Computed values

Compound, Symmetry, System, Theory, Remark, Static εr, observed
RbMg4SbBi2, "P4/mmm, #123", -, DFT (LDA), doubtful, 18.5, -
B4CO4, "I-4, #82", -, DFT-PBEsol, -, 7.4, -
ordered Al0.25In0.75N, "P-43m, #215", -, DFT-r2SCAN, doubtful, 11.7, -
ordered Cs0.5RbK0.5S, "P-4m2, #115", +1.2% [100] uniaxial strain, DFT-r2SCAN, -, 6.3, -
Lu3AgO6, P-1, -, DFT-PBEsol, doubtful, 16.9, -
SrN3I, "P2_1/m, #11", -, DFT-PBEsol, -, 11.6, -
CdPbF6, "R-3, #148", -, DFT-r2SCAN, -, 7.0, -
Li2TaBiO6, "R3, #146", under biaxial strain of +1% in the (0001) plane, DFT-r2SCAN, -, 30.3, -
Cu3NbSe3Te, R3m, -, r²SCAN+D3(BJ)-ATM, -, 8.0, -
cadmium gallium selenide (CdGa2Se4), "P-42m, #111", -, DFT-r2SCAN, -, 10.1, CdGa2Se4 (I-4): static permittivity 9.7 (in the basal plane)
double perovskite NaLa2TaO6, -, +3% [100] uniaxial strain, DFT-PBEsol, -, 31.7, -
GeO2, Ima2, -1% uniaxial strain along [100], DFT-r2SCAN, -, 4.1, "unstrained GeO2 (P42/mnm): static permittivity 14.5 (single crystal, in the basal plane, infrared reflectance)"
ordered Cs0.25K0.25Rb0.5LiTe, "I4mm, #107", -, DFT-PBEsol, -, 8.8, -
GaAlS2Se, Cm, "+1% biaxial strain in the (100) plane, other dimensions held", SG4, -, 9.4, -
Cs2K3NaH4Br2, Amm2, -, DFT-r2SCAN, -, 5.3, -
Cs5H4F, "R-3m, #166", -, DFT-PBEsol, -, 9.8, -